Calculations on AlTaO4 (space group P-421m) with PBEsol yield an atomic volume of 10.6 Å³ per atom. In the lab, AlTaO4 (C2/m) shows a volume of 11.73 Å³/atom (diffraction).
With PET-OMat-S (machine-learned potential), we obtain for Pb3S2Se (space group I4/mmm) an atomic volume of 28.1 Å³ per atom.
Calculations on PbHg6S7 (space group R3m) with PET-OMat-S (machine-learned potential) yield an atomic volume of 28.2 Å³ per atom.
With LDA, we obtain for tungsten oxide (WO3) (space group P4/nmm) an atomic volume of 13.6 Å³ per atom. Experiment gives WO3 (P4/nmm) a volume of 13.83 Å³/atom (diffraction).
Calculations on Ag2TaNbO6 (space group R3) (+1.5% biaxial strain in the (0001) plane) with PBEsol yield an atomic volume of 12.1 Å³ per atom.
Calculations on cobalt copper gallium antimonide (CoCuGaSb) (space group Pmc2_1) (under biaxial strain of -1% in the (001) plane) with SevenNet-l3i5 (machine-learned potential) yield an atomic volume of 15.7 Å³ per atom.
With r2SCAN+rVV10, we obtain for β-HgS an atomic volume of 25.8 Å³ per atom. Experimentally, it has a volume of 25.05 Å³/atom (diffraction).
With r²SCAN, we obtain for Mg2Cd2STe3 (space group Pmm2) an atomic volume of 31.5 Å³ per atom.
With r²SCAN, we obtain for Pb2BiTaO6 (space group P4/mmm) an atomic volume of 15.3 Å³ per atom.
Calculations on zirconium niobium nitride (ZrNbN2) (space group Imma) with PBE yield an atomic volume of 11.5 Å³ per atom.
Calculations on gallium aluminum phosphide (Ga3AlP4) (space group R3m) (under biaxial strain of -1.2% in the (0001) plane) with PBE yield an atomic volume of 20.5 Å³ per atom.
With TPSS, we obtain for vanadium silicide (VSi2) (space group I4/mmm) an atomic volume of 12.5 Å³ per atom. Experimentally, VSi2 (P6422) has a volume of 12.82 Å³/atom (diffraction).
Calculations on Cd3AsSb (space group Cmme) with PBE yield an atomic volume of 29.3 Å³ per atom.
Calculations on Ni (space group Fm-3m) (-2.25% uniaxial strain along [110]) with PET-OMat-S (machine-learned potential) yield an atomic volume of 10.7 Å³ per atom. When unstrained Ni (Fm-3m) is measured, the volume is 10.94 Å³/atom (diffraction).
With CHGNet 0.3.0 (machine-learned potential), we obtain for hafnium vanadium oxide (Hf3VO8) (space group C2/m) (under uniaxial strain of +1% in the [010] direction) an atomic volume of 12.1 Å³ per atom.
With PBE, we obtain for hafnium molybdenum nitride (HfMo2N3) (space group P-3m1) an atomic volume of 10.8 Å³ per atom.
With rev-vdW-DF2, we obtain for WVSe2Te2 (space group P3m1) an atomic volume of 22.8 Å³ per atom.
Calculations on lutetium tantalum oxide (LuTaO4) (space group P2/c) (under uniaxial strain of +1.5% in the [100] direction) with MACE-MPA-0 (machine-learned potential) (remark: doubtful: this method may have relaxed the cell to another structure than the given one) yield an atomic volume of 12.6 Å³ per atom. When unstrained LuTaO4 (P2/c) is measured, the volume is 11.92 Å³/atom (diffraction).
With PET-OMAD-S (machine-learned potential), we obtain for tetragonal BaTiO3 (space group P4mm) (under biaxial strain of +0.5% in the (001) plane) an atomic volume of 12.8 Å³ per atom. As measured, unstrained BaTiO3 (P4mm) has a volume of 12.81 Å³/atom (298 K, diffraction).
With PBEsol, we obtain for tantalum niobium carbide (TaNbC) (space group P2/m) (under biaxial strain of +0.5% in the (001) plane) an atomic volume of 13.8 Å³ per atom.
With PBEsol, we obtain for B6NP2As3 (space group P3m1) an atomic volume of 11.7 Å³ per atom.
With rev-vdW-DF2, we obtain for Sn2Mo2SSe7 (space group P3m1) (under biaxial strain of -1.6% in the (11-20) plane) an atomic volume of 22.1 Å³ per atom.
With PBEsol, we obtain for barium strontium hafnium oxide (BaSrHf2O6) (space group Fm-3m) (under biaxial strain of +1.6% in the (110) plane) an atomic volume of 14.3 Å³ per atom.
Calculations on cesium copper bromide (CsCu2Br3) (space group Cmcm) (under uniaxial strain of -1% in the [010] direction) with r²SCAN yield an atomic volume of 29.2 Å³ per atom. In the lab, unstrained CsCu2Br3 (Cmcm) shows a volume of 29.52 Å³/atom (diffraction).